Q: What does PBE+U give for CoTl₂F₅ (Cmcm, no. 63)?
A: The net magnetization is 0.00 Bohr magnetons per atom.

Q: What does rev-vdW-DF2 give for ZnSnS₂ (R3m, no. 160)?
A: The volume is 24.8 Å3/atom.

Q: What does PBE+D3(BJ) give for Ag₂PNS₄ (Cm, no. 8)?
A: The heat of formation is 0.17 eV per atom.

Task: estimate the DFT-PBEsol result for MoWC (I4̄m2, no. 119) (+0.8% uniaxial strain along [110]).
Answer: unit-cell parameter a 4.284 angstrom, lattice constant c 7.976 angstrom, density ρ 13.24 g/cm3, average nearest-neighbor distance 2.068 angstrom, d_min(W–first shell) 2.052 angstrom and longest W–neighbour distance in the first coordination sphere 2.143 angstrom

Q: What does DFT-PBEsol give for Nb2PAs (P-6m2)?
A: The calculated bandgap is 0.00 eV.

Q: What does DFT-PBE give for PtNiCu2Al4 (Pmmm)?
A: The unit-cell parameter a is 3.004 angstrom, the cell length b is 5.927 angstrom, the lattice constant c is 6.023 angstrom, the density ρ is 7.570 g/cm3, the average nearest-neighbor distance is 2.569 angstrom and the d_min(Al–first shell) is 2.546 angstrom.

Task: estimate the PET-MAD-S 1.6 (machine-learned potential) result for rock-salt GeSe (Fm-3m).
Answer: bulk elastic modulus 58 GPa
As measured, GeSe (Pnma) has a bulk modulus of 37.9 GPa.

Task: estimate the DFT-PBEsol result for ordered Ta₀.₅Nb₀.₅As (Imm2, no. 44) (+1% biaxial strain in the (001) plane, other dimensions held) (remark: without LO-TO splitting).
Answer: highest-frequency Γ mode without LO–TO splitting 263 1/cm

Q: What does PET-OMat-S (machine-learned potential) give for CrTiC₂ (R3̄m, no. 166) (remark: without LO-TO splitting)?
A: The highest-frequency Γ mode without LO–TO splitting is 692 1/cm.

Q: What does rev-vdW-DF2 give for ordered Sn₀.₅Si₁.₅GeC (Pmm2, no. 25) (+2% biaxial strain in the (001) plane)?
A: The N(E) within ~0.2 eV of E_F is 0.227 states/eV per atom.

Q: What does PBE+D3(BJ) give for a sheet of BiSbTe3 (-3% biaxial strain in its plane)?
A: The calculated direct gap E_g,dir is 1.165 eV.

Q: What does DFT-PBEsol give for CaSr4 (R-3m)?
A: The calculated bandgap is 0.00 eV.

Task: estimate the DFT-PBE result for ordered LiTa₀.₅Nb₀.₅O₃ (R3, no. 146).
Answer: hole conductivity effective mass (directional harmonic mean) 1.899 mₑ

Q: What does DFT-PBE give for ordered Ga₀.₅Al₀.₂₅In₀.₂₅As₀.₇₅Sb₀.₂₅ (Pmm2, no. 25) (-3% biaxial strain in the (010) plane)?
A: The N(E) within ~0.2 eV of E_F is 0.030 states/eV per atom.

Task: estimate the DFT-PBEsol result for Ga₃P₂As (P3m1, no. 156) (+1.8% shear strain between [1-100] and [0001]).
Answer: average nearest-neighbor distance 2.365 angstrom, d_min(Ga–first shell) 2.351 angstrom and longest Ga–neighbour distance in the first coordination sphere 2.446 angstrom

Q: What does LDA (VWN) give for Ni₃PtGe₂Si₂ (Pm, no. 6)?
A: The N(E) within ~0.2 eV of E_F is 0.296 states/eV per atom.